{"compound": "MnTe", "space_group": "I4/m", "system": "on the lattice of NiTe", "method": "r2SCAN", "elastic tensor component C44 [GPa]": 47.06, "largest on-site spin moment [μB]": 3.640, "experiment": "unstrained MnTe (NiAs type, P63/mmc): ordered moment = 5 μB (for Mn)"}
{"compound": "Sc-Ni-Ag compound Sc2NiAg", "space_group": "P4/mmm, No. 123", "method": "SevenNet-0 (machine-learned potential)", "elastic tensor component C44 [GPa]": 20.98, "ν_VRH": 0.385, "polycrystalline longitudinal elastic wave velocity vl [km s⁻¹]": 4.364, "polycrystalline transverse sound velocity [km s⁻¹]": 1.885, "θD from elastic constants [K]": 241.0}
{"compound": "calcium yttrium telluride (Ca2YTe3)", "space_group": "P-3m1, No. 164", "method": "MACE-MPA-0 (machine-learned potential)", "elastic tensor component C44 [GPa]": 34.11, "ν_VRH": 0.246, "polycrystalline longitudinal elastic wave velocity vl [km s⁻¹]": 3.909, "polycrystalline transverse sound velocity [km s⁻¹]": 2.268, "θD from elastic constants [K]": 237.9}
{"compound": "ordered MgS0.25Se0.75", "space_group": "P3m1, No. 156", "method": "PET-OMat-S (machine-learned potential)", "elastic tensor component C44 [GPa]": 14.79, "ν_VRH": 0.350, "polycrystalline longitudinal elastic wave velocity vl [km s⁻¹]": 4.826, "polycrystalline transverse sound velocity [km s⁻¹]": 2.319, "θD from elastic constants [K]": 262.3}
{"compound": "sodium zinc titanium telluride (Na2ZnTiTe4)", "space_group": "I-4, No. 82", "method": "PET-OMat-S (machine-learned potential)", "elastic tensor component C44 [GPa]": 8.12, "ν_VRH": 0.376, "polycrystalline longitudinal elastic wave velocity vl [km s⁻¹]": 2.763, "polycrystalline transverse sound velocity [km s⁻¹]": 1.233, "θD from elastic constants [K]": 125.3}
{"compound": "sodium rhodium sulfide (NaRhS2)", "space_group": "R3m, No. 160", "method": "PET-OMAD-S (machine-learned potential)", "elastic tensor component C44 [GPa]": 18.92, "ν_VRH": 0.271, "polycrystalline longitudinal elastic wave velocity vl [km s⁻¹]": 4.726, "polycrystalline transverse sound velocity [km s⁻¹]": 2.650, "θD from elastic constants [K]": 337.8}
{"compound": "beryllium zinc telluride (BeZn3Te4)", "space_group": "I-42m, No. 121", "method": "PET-OMAD-S+D3(BJ) (machine-learned potential)", "elastic tensor component C44 [GPa]": 37.66, "ν_VRH": 0.288, "polycrystalline longitudinal elastic wave velocity vl [km s⁻¹]": 4.010, "polycrystalline transverse sound velocity [km s⁻¹]": 2.189, "θD from elastic constants [K]": 247.2}
{"compound": "Mg-Pd-Ga compound MgPdGa", "space_group": "I4mm, No. 107", "method": "PET-OMat-S (machine-learned potential)", "elastic tensor component C44 [GPa]": 62.61, "ν_VRH": 0.314}
{"compound": "Rb2SiH6", "space_group": "Fm-3m, No. 225", "method": "PBEsol", "elastic tensor component C44 [GPa]": 11.48, "ν_VRH": 0.266, "polycrystalline longitudinal elastic wave velocity vl [km s⁻¹]": 3.584, "polycrystalline transverse sound velocity [km s⁻¹]": 2.023, "θD from elastic constants [K]": 277.3}
{"compound": "francium palladium fluoride (Fr2PdF5)", "space_group": "P4/mmm, No. 123", "method": "PET-MAD-S 1.6 (machine-learned potential)", "elastic tensor component C44 [GPa]": 16.51, "ν_VRH": 0.283, "polycrystalline longitudinal elastic wave velocity vl [km s⁻¹]": 2.911, "polycrystalline transverse sound velocity [km s⁻¹]": 1.602, "θD from elastic constants [K]": 189.8}
{"compound": "rock-salt CdO", "method": "rev-vdW-DF2", "elastic tensor component C44 [GPa]": 45.00, "ν_VRH": 0.341, "polycrystalline longitudinal elastic wave velocity vl [km s⁻¹]": 4.966, "polycrystalline transverse sound velocity [km s⁻¹]": 2.440, "θD from elastic constants [K]": 342.6, "experiment": "Debye temperature = 255 K (NaCl type, 298 K, diffraction, X-ray Debye-Waller factors)"}
{"compound": "PbOsF6", "space_group": "R-3", "method": "PBEsol", "elastic tensor component C44 [GPa]": 0.36, "largest on-site spin moment [μB]": 1.139}
{"compound": "Zn-Pd-In compound ZnPd2In", "space_group": "Fm-3m, No. 225", "method": "WC", "elastic tensor component C44 [GPa]": 67.42, "ν_VRH": 0.417}
{"compound": "Hf3SSe5", "space_group": "P31m, No. 157", "method": "MACE-MPA-0+D3(BJ) (machine-learned potential)", "elastic tensor component C44 [GPa]": 14.39, "ν_VRH": 0.193}
{"compound": "La-Au-Ga compound La3AuGa5", "space_group": "P-62m, No. 189", "method": "PET-OMat-S (machine-learned potential)", "elastic tensor component C44 [GPa]": 44.90, "ν_VRH": 0.307, "polycrystalline longitudinal elastic wave velocity vl [km s⁻¹]": 3.550, "polycrystalline transverse sound velocity [km s⁻¹]": 1.874, "θD from elastic constants [K]": 217.6}
{"compound": "Zr-Pd-Cu-In compound ZrPdCuIn", "space_group": "F-43m, No. 216", "method": "r2SCAN", "elastic tensor component C44 [GPa]": 71.86, "ν_VRH": 0.360, "polycrystalline longitudinal elastic wave velocity vl [km s⁻¹]": 4.676, "polycrystalline transverse sound velocity [km s⁻¹]": 2.186, "θD from elastic constants [K]": 284.1}
{"compound": "Al-Co-Cu compound Al2CoCu2", "space_group": "I4/mmm, No. 139", "method": "MACE-MPA-0 (machine-learned potential)", "elastic tensor component C44 [GPa]": 111.5, "ν_VRH": 0.291, "polycrystalline longitudinal elastic wave velocity vl [km s⁻¹]": 6.188, "polycrystalline transverse sound velocity [km s⁻¹]": 3.361, "θD from elastic constants [K]": 485.1}
{"compound": "NaBaAgTiS4", "space_group": "I-4", "method": "PBEsol", "elastic tensor component C44 [GPa]": 11.15}
{"compound": "Fe2CoPt", "space_group": "P-6m2", "method": "EAM (force field)", "elastic tensor component C44 [GPa]": 37.80, "ν_VRH": 0.388, "polycrystalline longitudinal elastic wave velocity vl [km s⁻¹]": 4.159, "polycrystalline transverse sound velocity [km s⁻¹]": 1.779, "θD from elastic constants [K]": 261.4}
{"compound": "MoNi2", "space_group": "P6/mmm", "method": "MACE-MPA-0 (machine-learned potential)", "elastic tensor component C44 [GPa]": 59.98, "ν_VRH": 0.342, "polycrystalline longitudinal elastic wave velocity vl [km s⁻¹]": 6.321, "polycrystalline transverse sound velocity [km s⁻¹]": 3.100, "θD from elastic constants [K]": 448.6}
{"compound": "LaY2Co2B2N3", "space_group": "I4/mmm, No. 139", "method": "PET-OMat-S (machine-learned potential)", "elastic tensor component C44 [GPa]": 84.92, "ν_VRH": 0.272, "polycrystalline longitudinal elastic wave velocity vl [km s⁻¹]": 6.616, "polycrystalline transverse sound velocity [km s⁻¹]": 3.700, "θD from elastic constants [K]": 524.1}
{"compound": "Ti-Ir-Ni compound Ti4IrNi3", "space_group": "R-3m, No. 166", "method": "PET-OMat-S (machine-learned potential)", "elastic tensor component C44 [GPa]": 17.64, "ν_VRH": 0.419, "polycrystalline longitudinal elastic wave velocity vl [km s⁻¹]": 4.992, "polycrystalline transverse sound velocity [km s⁻¹]": 1.861, "θD from elastic constants [K]": 261.3}
{"compound": "Zn3Hg2STe4", "space_group": "R3m, No. 160", "method": "r2SCAN", "elastic tensor component C44 [GPa]": 17.17, "ν_VRH": 0.331, "polycrystalline longitudinal elastic wave velocity vl [km s⁻¹]": 3.328, "polycrystalline transverse sound velocity [km s⁻¹]": 1.673, "θD from elastic constants [K]": 181.1}
{"compound": "ordered Ta0.5Nb0.5Co2", "space_group": "P-3m1, No. 164", "method": "PET-OMat-S (machine-learned potential)", "elastic tensor component C44 [GPa]": 75.14, "ν_VRH": 0.298, "polycrystalline longitudinal elastic wave velocity vl [km s⁻¹]": 5.486, "polycrystalline transverse sound velocity [km s⁻¹]": 2.942, "θD from elastic constants [K]": 419.8}
{"compound": "Fe-Pt-Zn compound FePt5Zn4", "space_group": "P4/mmm, No. 123", "method": "PBEsol", "elastic tensor component C44 [GPa]": 95.68, "ν_VRH": 0.334, "polycrystalline longitudinal elastic wave velocity vl [km s⁻¹]": 4.487, "polycrystalline transverse sound velocity [km s⁻¹]": 2.242, "θD from elastic constants [K]": 311.7}
{"compound": "Ba-Cd-Pt compound BaCdPt", "space_group": "P4/nmm, No. 129", "method": "PET-MAD-S 1.6 (machine-learned potential)", "elastic tensor component C44 [GPa]": 22.19, "ν_VRH": 0.326, "polycrystalline longitudinal elastic wave velocity vl [km s⁻¹]": 2.704, "polycrystalline transverse sound velocity [km s⁻¹]": 1.374, "θD from elastic constants [K]": 152.2}
{"compound": "Ti-Ni-In compound TiNi4In3", "space_group": "I4/mmm, No. 139", "method": "MACE-MPA-0 (machine-learned potential)", "elastic tensor component C44 [GPa]": 55.72, "ν_VRH": 0.355, "polycrystalline longitudinal elastic wave velocity vl [km s⁻¹]": 4.531, "polycrystalline transverse sound velocity [km s⁻¹]": 2.150, "θD from elastic constants [K]": 291.6}
{"compound": "Au-Sn compound AuSn", "space_group": "P4/mmm, No. 123", "method": "PET-MAD-S 1.6 (machine-learned potential)", "remark": "doubtful", "elastic tensor component C44 [GPa]": 7.15, "ν_VRH": 0.476, "polycrystalline longitudinal elastic wave velocity vl [km s⁻¹]": 2.624, "polycrystalline transverse sound velocity [km s⁻¹]": 0.559, "θD from elastic constants [K]": 68.28, "experiment": "AuSn (hexagonal, P63/mmc): Poisson's ratio = 0.3 (resonance)"}
{"compound": "RbLiGeF6", "space_group": "P312", "method": "PET-MAD-S 1.6 (machine-learned potential)", "elastic tensor component C44 [GPa]": 16.07, "ν_VRH": 0.291, "polycrystalline longitudinal elastic wave velocity vl [km s⁻¹]": 3.921, "polycrystalline transverse sound velocity [km s⁻¹]": 2.128, "θD from elastic constants [K]": 284.3}
{"compound": "AgInSiSe4", "space_group": "I-4, No. 82", "method": "PET-OMAD-S (machine-learned potential)", "elastic tensor component C44 [GPa]": 24.95, "ν_VRH": 0.258, "polycrystalline longitudinal elastic wave velocity vl [km s⁻¹]": 3.347, "polycrystalline transverse sound velocity [km s⁻¹]": 1.911, "θD from elastic constants [K]": 216.6}
{"compound": "tin silicide (SnSi5)", "space_group": "R32, No. 155", "system": "same cell size and shape as GeSi5", "method": "PBEsol", "elastic tensor component C44 [GPa]": 36.94, "ν_VRH": 0.290, "polycrystalline longitudinal elastic wave velocity vl [km s⁻¹]": 7.026, "polycrystalline transverse sound velocity [km s⁻¹]": 3.819, "θD from elastic constants [K]": 463.3}
{"compound": "LiInGeSe4", "space_group": "I-4, No. 82", "method": "PET-OMat-S (machine-learned potential)", "elastic tensor component C44 [GPa]": 20.77, "ν_VRH": 0.237, "polycrystalline longitudinal elastic wave velocity vl [km s⁻¹]": 2.933, "polycrystalline transverse sound velocity [km s⁻¹]": 1.723, "θD from elastic constants [K]": 189.5}